{"formula": "B2 CaTe", "case": "at 1.5 GPa", "xc": "r²SCAN", "density [g/cm³]": 4.781, "mean distance to the nearest neighbour [Å]": 3.357, "shortest distance from Ca to another atom [Å]": 3.357, "lab value": "CaTe (B1, Fm-3m) at ambient pressure: density = 4.33 g/cm³"}
{"formula": "Cu2Al3", "sg": "P-3m1", "xc": "r²SCAN", "density [g/cm³]": 4.760, "mean distance to the nearest neighbour [Å]": 2.456, "lattice constant a [Å]": 4.098, "lattice constant c [Å]": 4.990, "mean distance from the Cu site to its 11 nearest neighbours [Å]": 2.608, "lab value": "a = 4.106, c = 5.094 Å (τ3)"}
{"formula": "GePb3", "sg": "I-42d, #122", "xc": "r²SCAN", "density [g/cm³]": 7.858, "mean distance to the nearest neighbour [Å]": 2.823, "lattice constant a [Å]": 6.670, "lattice constant c [Å]": 13.19, "mean distance from the Pb site to its 4 nearest neighbours [Å]": 2.922}
{"formula": "Sr6Al4AsP7", "sg": "P1", "xc": "r²SCAN", "density [g/cm³]": 3.390, "mean distance to the nearest neighbour [Å]": 2.606, "lattice constant a [Å]": 6.693, "lattice constant b [Å]": 8.363, "lattice constant c [Å]": 8.376, "mean distance from P to its 2 nearest neighbours [Å]": 2.405}
{"formula": "CoMo6Ru", "sg": "Pm-3, #200", "xc": "r²SCAN", "density [g/cm³]": 10.26, "mean distance to the nearest neighbour [Å]": 2.511, "lattice constant a [Å]": 4.920, "mean distance from the Mo site to its 14 nearest neighbours [Å]": 2.859}
{"formula": "CGe2Si5", "sg": "R3m", "xc": "r²SCAN", "density [g/cm³]": 3.385, "mean distance to the nearest neighbour [Å]": 2.204, "lattice constant a [Å]": 3.715, "lattice constant c [Å]": 36.65, "mean distance from the C site to its 4 nearest neighbours [Å]": 2.140}
{"formula": "CaLiPb", "sg": "I4/mmm", "xc": "r²SCAN", "density [g/cm³]": 5.200, "mean distance to the nearest neighbour [Å]": 3.002, "lattice constant a [Å]": 4.681, "lattice constant c [Å]": 14.82, "mean distance from the Pb site to its 9 nearest neighbours [Å]": 3.146}
{"formula": "As2Rh2SSe", "sg": "P2_1, #4", "xc": "HSE06", "density [g/cm³]": 7.723, "mean distance to the nearest neighbour [Å]": 2.374, "lattice constant a [Å]": 5.854, "lattice constant b [Å]": 5.855, "lattice constant c [Å]": 5.856, "β of the conventional cell [°]": 90.64}
{"formula": "As3Ba2BiCa2Zn2", "sg": "Cm, #8", "xc": "r²SCAN", "density [g/cm³]": 5.347, "mean distance to the nearest neighbour [Å]": 2.819, "lattice constant a [Å]": 17.26, "lattice constant b [Å]": 4.441, "lattice constant c [Å]": 7.451, "β of the conventional cell [°]": 90.82}
{"formula": "Al2C2Nb", "sg": "R-3m, #166", "xc": "r²SCAN", "density [g/cm³]": 4.771, "mean distance to the nearest neighbour [Å]": 2.091, "lattice constant a [Å]": 3.104, "lattice constant c [Å]": 21.38, "mean distance from the Al site to its 3 nearest neighbours [Å]": 2.048}
{"formula": "CuNiRuTa", "sg": "Pmmm, #47", "xc": "r²SCAN", "density [g/cm³]": 12.74, "mean distance to the nearest neighbour [Å]": 2.580, "lattice constant a [Å]": 3.501, "lattice constant b [Å]": 3.790, "lattice constant c [Å]": 3.972, "mean distance from the Ni site to its 12 nearest neighbours [Å]": 2.657}
{"formula": "Ba2IrCu", "sg": "Amm2", "xc": "PBEsol", "density [g/cm³]": 7.808, "mean distance to the nearest neighbour [Å]": 2.759, "lattice constant a [Å]": 4.564, "lattice constant b [Å]": 4.569, "lattice constant c [Å]": 10.82, "mean distance from the Ir site to its 2 nearest neighbours [Å]": 2.464}
{"formula": "Ga2IrRuY", "sg": "I-4m2, #119", "xc": "r²SCAN", "density [g/cm³]": 9.727, "mean distance to the nearest neighbour [Å]": 2.595, "lattice constant a [Å]": 4.333, "lattice constant c [Å]": 9.485, "mean distance from the Y site to its 18 nearest neighbours [Å]": 3.286}
{"formula": "Al3InSe4", "sg": "Pm-3m, #221", "case": "+1.6% uniaxial strain along [110]", "xc": "PBEsol", "density [g/cm³]": 5.025, "mean distance to the nearest neighbour [Å]": 2.753, "shortest distance from Al to its first shell of neighbours [Å]": 2.753, "longest distance from Al to its first shell of neighbours [Å]": 2.771, "mean transverse strain [%]": -0.654}
{"formula": "CN2Ta2V", "sg": "Pm, #6", "xc": "r²SCAN", "density [g/cm³]": 11.53, "mean distance to the nearest neighbour [Å]": 2.059, "lattice constant a [Å]": 5.090, "lattice constant b [Å]": 2.845, "lattice constant c [Å]": 5.169, "β of the conventional cell [°]": 119.4}
{"formula": "CeAu2Si2", "sg": "I4/mmm", "xc": "PBEsol", "density [g/cm³]": 10.64, "mean distance to the nearest neighbour [Å]": 2.584, "lattice constant a [Å]": 4.262, "lattice constant c [Å]": 10.14, "mean distance from the Ce site to its 16 nearest neighbours [Å]": 3.269, "lab value": "a = 4.301, c = 10.212 Å (diffraction)"}
{"formula": "GaLiTe2", "sg": "P3m1, #156", "xc": "r2SCAN+rVV10", "density [g/cm³]": 5.509, "mean distance to the nearest neighbour [Å]": 2.758, "lattice constant a [Å]": 4.193, "lattice constant c [Å]": 13.14, "mean distance from the Li site to its 4 nearest neighbours [Å]": 2.696}
{"formula": "S2Se4Ti2W", "sg": "Cm, #8", "xc": "r2SCAN+D3(BJ)", "density [g/cm³]": 5.975, "mean distance to the nearest neighbour [Å]": 2.475, "lattice constant a [Å]": 15.76, "lattice constant b [Å]": 3.349, "lattice constant c [Å]": 7.354, "β of the conventional cell [°]": 109.2}
{"formula": "La3Mg2Sn", "sg": "Cmmm, #65", "xc": "r²SCAN", "density [g/cm³]": 5.183, "mean distance to the nearest neighbour [Å]": 3.398, "lattice constant a [Å]": 5.355, "lattice constant b [Å]": 16.18, "lattice constant c [Å]": 4.319, "mean distance from the Sn site to its 8 nearest neighbours [Å]": 3.408}
{"formula": "PdGa2", "sg": "Fm-3m", "xc": "r²SCAN", "density [g/cm³]": 7.868, "mean distance to the nearest neighbour [Å]": 2.564, "lattice constant a [Å]": 5.921, "mean distance from the Ga site to its 4 nearest neighbours [Å]": 2.564}
{"formula": "kesterite Cu2GeNiS4", "xc": "r²SCAN", "density [g/cm³]": 4.574, "mean distance to the nearest neighbour [Å]": 2.222, "lattice constant a [Å]": 5.167, "lattice constant c [Å]": 10.52, "mean distance from the Ni site to its 4 nearest neighbours [Å]": 2.194}
{"formula": "CuPb2S3", "sg": "Immm, #71", "xc": "r²SCAN", "density [g/cm³]": 6.889, "mean distance to the nearest neighbour [Å]": 2.527, "lattice constant a [Å]": 3.963, "lattice constant b [Å]": 4.653, "lattice constant c [Å]": 15.01, "mean distance from the Pb site to its 7 nearest neighbours [Å]": 3.025}
{"formula": "Cu3Ni4Pd", "sg": "R-3m, #166", "xc": "r²SCAN", "density [g/cm³]": 9.632, "mean distance to the nearest neighbour [Å]": 2.524, "lattice constant a [Å]": 5.048, "lattice constant c [Å]": 12.47, "mean distance from Pd to its 12 nearest neighbours [Å]": 2.531, "mean distance from Cu to its 12 nearest neighbours [Å]": 2.531}
{"formula": "LaO4V", "sg": "I4_1/a, #88", "case": "at 1.5 GPa", "xc": "r²SCAN", "density [g/cm³]": 5.276, "mean distance to the nearest neighbour [Å]": 1.848, "shortest distance from V to another atom [Å]": 1.716}
{"formula": "CuMgPtSc", "sg": "P4mm, #99", "xc": "r²SCAN", "density [g/cm³]": 8.221, "mean distance to the nearest neighbour [Å]": 2.747, "lattice constant a [Å]": 3.254, "lattice constant c [Å]": 6.253, "mean distance from the Cu site to its 14 nearest neighbours [Å]": 2.968}
{"formula": "SeSn3SrTe3", "sg": "Amm2, #38", "xc": "r²SCAN", "density [g/cm³]": 5.757, "mean distance to the nearest neighbour [Å]": 3.107, "lattice constant a [Å]": 4.498, "lattice constant b [Å]": 12.82, "lattice constant c [Å]": 9.057, "mean distance from the Sr site to its 6 nearest neighbours [Å]": 3.240}
{"formula": "Ba2CuAgO3", "sg": "Cm", "xc": "r²SCAN", "density [g/cm³]": 5.345, "mean distance to the nearest neighbour [Å]": 2.056, "lattice constant a [Å]": 13.66, "lattice constant b [Å]": 4.057, "lattice constant c [Å]": 5.766, "β of the conventional cell [°]": 106.1}
{"formula": "K2O3Se", "sg": "P-3m1, #164", "xc": "r²SCAN", "density [g/cm³]": 2.975, "mean distance to the nearest neighbour [Å]": 2.080, "lattice constant a [Å]": 6.146, "lattice constant c [Å]": 7.000, "mean distance from Se to its 3 nearest neighbours [Å]": 1.692, "lab value": "K2O3Se (phase not stated): density = 2.851 g/cm³"}
{"formula": "Bi2In5O14Y", "sg": "C2/m, #12", "xc": "r²SCAN", "density [g/cm³]": 7.614, "mean distance to the nearest neighbour [Å]": 2.122, "lattice constant a [Å]": 10.38, "lattice constant b [Å]": 7.283, "lattice constant c [Å]": 7.529, "β of the conventional cell [°]": 91.19}
{"formula": "AgAlScZn", "sg": "F-43m, #216", "case": "+3% biaxial strain in the (001) plane", "xc": "r²SCAN", "density [g/cm³]": 5.890, "mean distance to the nearest neighbour [Å]": 2.824, "shortest distance from Zn to its first shell of neighbours [Å]": 2.824, "longest distance from Zn to its first shell of neighbours [Å]": 2.824, "strain normal to the (001) plane [%]": -3.599}
{"formula": "AsIn8P7", "sg": "P3m1, #156", "xc": "r²SCAN", "density [g/cm³]": 4.815, "mean distance to the nearest neighbour [Å]": 2.564, "lattice constant a [Å]": 4.186, "lattice constant c [Å]": 27.50, "mean distance from the In site to its 4 nearest neighbours [Å]": 2.569}
{"formula": "GeSbF5", "sg": "C2/c", "xc": "r²SCAN", "density [g/cm³]": 3.806, "mean distance to the nearest neighbour [Å]": 2.046, "lattice constant a [Å]": 8.707, "lattice constant c [Å]": 8.457, "β of the conventional cell [°]": 109.9, "mean distance from the Sb site to its 6 nearest neighbours [Å]": 2.211}